Calculated properties

Calculations on the (110) NiPt8 surface in I4/mmm, #139 with DFT-r2SCAN yield a surface energy of 2.0 J/m2.

With DFT-r2SCAN, we obtain for Cu7Zn4Si in P-1 a net magnetic moment of 0.0 μB/atom.

Calculations on the (110) surface of MnNi4Al3 in Im-3m with RPBE yield an adsorption energy of H by RPBE of -0.36 eV, an adsorption energy of S by RPBE of -1.64 eV and an adsorption energy of H less that of S by RPBE of 1.28 eV.

Calculations on Ba2CuO2Br in R-3m, #166 with DD-RSH-CAM with spin-orbit coupling yield a calculated band gap of 5.4 eV.

With DFT-r2SCAN, we obtain for ScB3O6 in C2, #5 a shear modulus of 25.8 GPa and a Young's modulus of 69.7 GPa.

Calculations on Zr2Fe2Ni5 in C2/m, #12 with DFT-r2SCAN yield a largest atomic moment of 2.65 μB, a magnetisation of 0.60 T, a size of the spin polarisation at Fermi level of 10 % and a lead of parallel spins over the best other order of 14 meV per magnetic atom.

Calculations on Zr2GeSiTe2 in P-4m2 with r2SCAN+rVV10 yield a formation energy of -0.9 eV/atom.

Calculations on Ca2FeTeO6 in P21/c, #14 with r2SCAN+U yield a shear modulus of 63 GPa and a Young's modulus of 165 GPa.

With DFT-r2SCAN, we obtain for the (100) YGa6 surface in P4/nbm, #125 a work function of 4.1 eV.

Calculations on a neutral missing N atom (v(N)) in CuHf6N4 in Cmcm, #63 with DFT-r2SCAN yield a change of the net moment by a vacancy of 0.00 μB.

Calculations on Mg3Au2Zn in Cmmm with DFT-r2SCAN (remark: with spin-orbit coupling) yield an energy above competing phases of 31 meV/atom.

With DFT-r2SCAN, we obtain for the (11-20) surface of Cd4BeTe5 in R3m a surface energy of 0.2 J/m2.

With DFT-r2SCAN, we obtain for LaYO2(O2) in P21/m, #11 a formation energy of -3.1 eV/atom.

With DFT-r2SCAN, we obtain for the (001) surface of SnGe3 in P-4m2 a surface energy of 0.9 J/m2.

With DFT-HSE06, we obtain for MgCd2S3 in Cmc21 a calculated least direct gap of 2.98 eV.

With DFT-r2SCAN, we obtain for Ho6Pd2In in Immm a density of 9.31 g/cm³, an energy above competing phases of 8 meV/atom and a states at Fermi level of 0.65 per eV per atom.

Calculations on LiZnBO3 in Cc, #9 with DFT-HSE06 yield a calculated least direct gap of 5.93 eV, a density of 3.65 g/cm³ and an energy above competing phases of 13 meV/atom.

Calculations on BaPt2In3 in C2/m, #12 with DFT-r2SCAN yield a volume of 24 Å³/atom.

Calculations on BaZnB2O5 in C2 with DFT-HSE06 yield a calculated least direct gap of 5.87 eV, a calculated band gap with spin-orbit coupling of 5.38 eV, a density of 4.20 g/cm³ and an energy above competing phases of 3 meV/atom.

Experiment gives Mg0.5Zn0.5O (alloy, P63mc) a band gap of 4.5 eV (film). With DFT-HSE06, we obtain for ordered Mg0.5Zn0.5O in Pnma, #62 a calculated least direct gap of 3.07 eV.

With DFT-HSE06, we obtain for CdAlSbTe in R3m a calculated band gap of 0.0 eV.

With DFT-r2SCAN, we obtain for CuMg4O5 in I4/mmm, #139 a volume of 9 Å³/atom.

With DFT-r2SCAN, we obtain for TlIn5Se7 in P21/m, #11 (temperature: 300, doping: 20) a complexity factor with 10²⁰ electrons per cm³ at 300 K of 1.9, a ratio of the best axis's peak power factor with electrons at 300 K to the worst axis's at that doping of 1.4, a complexity factor with 10²⁰ holes per cm³ at 300 K of 0.7 and a ratio of the best axis's peak power factor with holes at 300 K to the worst axis's at that doping of 3.0.

Calculations on magnesium metaborate (MgB2O4) in P21/c, #14 with DFT-r2SCAN yield a shear modulus of 108 GPa and a Young's modulus of 265 GPa.